Calculated properties

Ti2CoCu [Fm-3m, no. 225], Cd replacing Cu (Cd_Cu), site fraction 1/8 by HSE06 hybrid DFT → average DOS within approximately ±0.4 eV of the Fermi level 0.643 states/eV per atom
HgGeTe [P3m1] by r2SCAN meta-GGA → average DOS within approximately ±0.4 eV of the Fermi level 0.231 states/eV per atom
GaAlSeS [P-3m1, no. 164] by r2SCAN meta-GGA → average electron effective mass 0.54 m0
LaPTe, (010) film, about 8 Å thick (on the ordered crystal's own axes) by SCAN+rVV10 → E_vac − E_CBM 4.25 eV
Ta2NbWC2 [P3m1], neutral Ta vacancy (site 1 of 2), 24-atom cell by rMS-RPBEl → average DOS within approximately ±0.4 eV of the Fermi level 0.378 states/eV per atom
RbZnI3(001) slab [C2/m, no. 12], d_slab = 11.7 Å by r2SCAN meta-GGA → E_vac − E_CBM 2.17 eV
wakefieldite (YVO4) by TASK → average electron effective mass 1.32 m0
KI [Fm-3m] by DFT-LDA → mean atomic volume 39.6 Å3/atom; vs measured: volume = 44.09 Å³/atom (diffraction)
palladosilicide (Pd2Si), Mn replacing Si (Mn_Si) (site 1 of 2), 16.7% Mn doping by HSE06 hybrid DFT → average DOS within approximately ±0.4 eV of the Fermi level 0.249 states/eV per atom, spin polarization near the Fermi level 2.56 %, M_tot per cell 4.91 Bohr magnetons, highest spin magnetic moment among all atomic sites 4.438 Bohr magnetons
VNbO4(001) slab [C2/m, no. 12], d_slab = 18.7 Å by DFT (PBEsol) → net spin moment 0.33 μB per atom
GaAl3Sb4 [Pmm2], neutral Sb-on-Al antisite (site 2 of 2), 32-atom cell by DD-r2SCANH → computed occupied-unoccupied gap 0.483 eV
HfZrNbVN4 [P1, no. 1] by SOGGA → average DOS within approximately ±0.4 eV of the Fermi level 0.312 states/eV per atom, Hf2NbVN4–Zr2NbVN4 mixing energy (Cm endmembers as reference) 0.631 meV atom⁻¹